Calculated properties

compound  space group  case  method  remark  result  measured
Cu2 S1 Te1  Cmc21  -  MACE-MPA-0 (machine-learned potential)  -  lowest optical phonon at the zone centre (negative if imaginary) 32.50 cm⁻¹  -
N2 Ta1 Zr1  Pmma  -  TM  -  density of states within about 0.2 eV of the Fermi level 0.409 states/eV per atom  -
Hf1 Te6 V1 W1  P3m1  -  HSE06  -  computed band gap 0.00 eV  -
Al3 As1 In2 Sb4  R3m  -  PET-OMat-S (machine-learned potential)  -  volume 31.3 Å³/atom  -
Mo1 Ni4 V1  Pmmn  -  PBEsol  -  formation energy -0.19 eV/atom  -
Ag1 Co3 Cu2 In2  R3m  -  PBEsol  doubtful: the cells may be in different spin or electronic states, so their differences needn't come from the stated change  density of states within about 0.2 eV of the Fermi level 0.955 states/eV per atom; spin polarisation near the Fermi level -32.15 %; largest spin moment on one atom 0.617 μB  -
C2 Mn6 O1  P-421m  -  HSE06  -  magnetic moment 2.33 μB/atom  -
C18H8N4O2  C2/m  pressure: 1 GPa  LDA  -  computed band gap 1.18 eV  -
C6H3F3  C2/c  pressure: 4.5 GPa  r2SCAN+D4  -  volume 8.7 Å³/atom  C6H3F3 (C2/c) at ambient pressure: volume = 11.65 Å³/atom (233 K, diffraction)
HfCo2P2  P-3m1  -  WC  -  density of states within about 0.2 eV of the Fermi level 0.794 states/eV per atom  -
Ir1 Se3 Y4  Cmmm  -  PBEsol  -  density of states within about 0.2 eV of the Fermi level 0.645 states/eV per atom  -
Lu1 O7 Si2 Y1  C2  -  MACE-MPA-0 (machine-learned potential)  without LO-TO splitting  highest zone-center phonon 1039 cm-1  -
Ag2 Si3  P-3m1  cell parameters taken from Pt2Si3  SCAN  -  density of states within about 0.2 eV of the Fermi level 0.373 states/eV per atom  -
Al4 Mn3 Pd1 Y2  P-4m2  -  PBEsol  -  lowest optical phonon at the zone centre (negative if imaginary) 81.60 cm⁻¹  -
Ga1 In1 N2  R3m  strained +3.6% in shear between [11-20] and [1-100]  r2SCAN  -  energy relative to the unstrained cell 4.581 meV/atom; shear stress 3.051 GPa  -
O1 Ti1  P-62m  (0001) biaxial strain, ε = -1.5%  PBEsol  doubtful: the average over energy may be far from the value at the Fermi level itself, and can even change the other way  density of states within about 0.2 eV of the Fermi level 0.159 states/eV per atom  -
Al1 Ga1 In1 N3  P-4m2  Pmm2 ordering, 40% unlike pairs  MACE-MPA-0 (machine-learned potential)  doubtful: a label or description may not fit the structure that was computed  energy relative to the Pmm2 order with 60% unlike pairs 0.581 meV/atom  -
Al9 Cu1 Rh5  R3  pressure: 3 GPa  PBEsol  -  computed band gap 0.00 eV  -
Al2 Ba1 O6 Zr1  R32  -  r2SCAN+rVV10  -  volume 10.8 Å³/atom  -
C6H4BCl3N2Se  C2/m  pressure: 6 GPa  HISS  -  computed smallest direct gap 2.029 eV; hole mass (harmonic mean over directions) 1.206 m_e  -
Ca8BiPTe4Br2  C222  -  HSE06  -  computed band gap 1.41 eV  -
Fe4PdMn4  I4/mmm  -  SevenNet-l3i5 (machine-learned potential)  -  shear modulus (Hill average) 104.2 GPa; Young's modulus (Hill average) 270.2 GPa; elastic constant C11 392.5 GPa; elastic constant C12 53.45 GPa; elastic constant C13 195.8 GPa; elastic constant C33 343.0 GPa  -
Cu1 In12 Nb8 Ni3  R-3m  -  PET-OMat-S (machine-learned potential)  -  volume 18.7 Å³/atom  -
Cu1 La3 Pb1 Se7  P63  -  AM05  doubtful: it includes the strain energy of another functional's geometry  formation energy -1.35 eV/atom  -
C10H8N2S2  P21/c  pressure: 1 GPa  rVV10  -  volume 9.9 Å³/atom  C10H8N2S2 (P21/c) at ambient pressure: volume = 10.94 Å³/atom (153 K, diffraction)
Al1 Cu6  C2/m  -  HSE06  -  computed band gap 0.00 eV  -
α-B  R-3m  +0.8% biaxial strain in the (11-20) plane  PBE0  -  computed band gap 2.72 eV  unstrained B (phase not stated): band gap = 1.55 eV (298 K)
Pt3Cu4  R3m  +3% biaxial strain in the (10-10) plane, other dimensions held  PET-OMAD-S (machine-learned potential)  -  energy relative to the unstrained cell 29.92 meV/atom; mean in-plane stress, positive in tension 11.22 GPa  -
As1 Ga2 P2 Sb1  Pmm2  -  PET-MAD-S 1.6 (machine-learned potential)  -  volume 24.3 Å³/atom  -
MgBeGe2P4  I-4  -  PET-OMat-S (machine-learned potential)  without LO-TO splitting  highest zone-center phonon 520 cm-1  -
Cr1 P1 Pt4 Rh1  P4/mmm  -  PET-OMat-S (machine-learned potential)  -  elastic constant C44 69.29 GPa; Poisson's ratio (Hill average) 0.329; longitudinal speed of sound in a polycrystal 4.376 km/s; transverse speed of sound in a polycrystal 2.211 km/s; elastic Debye temperature 299.0 K  -
Na2RuBr6  R-3  -  rev-vdW-DF2  -  lowest optical phonon at the zone centre (negative if imaginary) 35.25 cm⁻¹  -